DFT results

crystal, symmetry, case, experimental value, theory, remark, result
LuZnSn, "Ima2, #46", -, -, r2SCAN, -, density of states N(E) averaged over approximately EF ± 0.2 eV 0.501 states/eV per atom
In3Ag5, "Pm, #6", -, -, PBEsol, -, density of states N(E) averaged over approximately EF ± 0.2 eV 0.271 states/eV per atom
CeAlSn, "I41md, #109", -, -, PBEsol, doubtful, density of states N(E) averaged over approximately EF ± 0.2 eV 2.585 states/eV per atom
ordered Sn0.625Ge0.375, "Cm, #8", Cm order with 75% unlike pairs, -, r2SCAN+D3(BJ), -, density of states N(E) averaged over approximately EF ± 0.2 eV 0.036 states/eV per atom
rock-salt YBi, Fm-3m, -, -, PBE, -, density of states N(E) averaged over approximately EF ± 0.2 eV 0.150 states/eV per atom; isotropic shear modulus μ (Hill approximation) 30.42 GPa; aggregate Young's modulus Y (VRH) 76.96 GPa; elastic modulus C11 130.3 GPa; elastic modulus C12 16.70 GPa; elastic modulus C44 19.48 GPa
NbBGe2, "R3m, #160", at 10 GPa, -, PBEsol, -, density of states N(E) averaged over approximately EF ± 0.2 eV 0.316 states/eV per atom; ⟨vF⟩ 6.705 10⁵ m/s
AuCuIn8, "C222, #21", -4.5% biaxial strain in the (001) plane, -, PBE, doubtful, density of states N(E) averaged over approximately EF ± 0.2 eV 0.417 states/eV per atom
ordered Hf0.2Ti0.8N, "Immm, #71", -, -, PBEsol, -, density of states N(E) averaged over approximately EF ± 0.2 eV 0.408 states/eV per atom
Rb4PCl, "P-6m2, #187", on the lattice of Cs4PCl, -, PBEsol, doubtful, density of states N(E) averaged over approximately EF ± 0.2 eV 0.070 states/eV per atom
Ba2IrO4, "I4/mmm, #139", "+3% uniaxial strain along [100], other dimensions held", -, LDA, -, density of states N(E) averaged over approximately EF ± 0.2 eV 0.515 states/eV per atom; energy relative to the unstrained structure 9.447 meV atom⁻¹; uniaxial stress (tension positive) 6.447 GPa
Co3Pd, "Pmm2, #25", -, -, PBE, -, density of states N(E) averaged over approximately EF ± 0.2 eV 0.769 states/eV per atom; ⟨vF⟩ 3.244 10⁵ m/s; spin polarization near the Fermi level -63.28 %; highest spin magnetic moment among all atomic sites 1.790 μB
ZrVN2, "P-3m1, #164", -1.5% biaxial strain in the (0001) plane, -, PBE, -, density of states N(E) averaged over approximately EF ± 0.2 eV 0.661 states/eV per atom; ⟨vF⟩ 3.313 10⁵ m/s
CuMnO2, "C2/m, #12", -, -, PBEsol, doubtful, density of states N(E) averaged over approximately EF ± 0.2 eV 0.101 states/eV per atom; spin polarization near the Fermi level 47.30 %
Pb2Si3CGe4, "R3m, #160", on the lattice of Sn2Si3CGe4, -, r2SCAN, doubtful, density of states N(E) averaged over approximately EF ± 0.2 eV 0.202 states/eV per atom
manganese monosilicide, "F-43m, #216", -, "MnSi (cubic B20, P213): ordered moment = 0.4 μB (for Mn, 0 K)", PBEsol, -, density of states N(E) averaged over approximately EF ± 0.2 eV 0.634 states/eV per atom; ⟨vF⟩ 4.709 10⁵ m/s; spin polarization near the Fermi level -14.28 %; highest spin magnetic moment among all atomic sites 2.712 μB
CaMnBi2, "P4/nmm, #129", -, "ordered moment = 3.68 μB (single crystal, for Mn, 50 K, single-crystal neutron diffraction)", PBE, not the ground state, density of states N(E) averaged over approximately EF ± 0.2 eV 0.650 states/eV per atom; spin polarization near the Fermi level -14.36 %; highest spin magnetic moment among all atomic sites 3.548 μB
LaCd2, P6/mmm, -, -, LDA, -, density of states N(E) averaged over approximately EF ± 0.2 eV 0.647 states/eV per atom; ⟨vF⟩ 5.144 10⁵ m/s
β′-MgAg, -, -, -, PBE, -, density of states N(E) averaged over approximately EF ± 0.2 eV 0.277 states/eV per atom; ⟨vF⟩ 13.20 10⁵ m/s
ordered Zn0.5Hg0.5S, "R-3m, #166", -, -, LDA, -, density of states N(E) averaged over approximately EF ± 0.2 eV 0.303 states/eV per atom; ⟨vF⟩ 4.490 10⁵ m/s
PtPdSi, "Pm, #6", "+2.25% biaxial strain in the (001) plane, other dimensions held", -, PBEsol, -, density of states N(E) averaged over approximately EF ± 0.2 eV 0.213 states/eV per atom; energy relative to the unstrained structure 19.71 meV atom⁻¹; mean biaxial stress (tension positive) 9.331 GPa
ordered NiGe0.5Si0.5, "P21/m, #11", -, -, PBE, -, density of states N(E) averaged over approximately EF ± 0.2 eV 0.292 states/eV per atom
MnRuCo2Pb2, "P-3m1, #164", -0.75% uniaxial strain along [1-100], -, PBEsol, -, density of states N(E) averaged over approximately EF ± 0.2 eV 0.561 states/eV per atom; spin polarization near the Fermi level 23.70 %; highest spin magnetic moment among all atomic sites 3.477 μB
Re3B, "Cmcm, #63", at 9 GPa, -, PBE, -, density of states N(E) averaged over approximately EF ± 0.2 eV 0.544 states/eV per atom
indium, "R-3m, #166", -, -, optB88-vdW, "doubtful: the k-mesh, or the interpolation on it, may be too coarse", density of states N(E) averaged over approximately EF ± 0.2 eV 0.496 states/eV per atom; ⟨vF⟩ 11.31 10⁵ m/s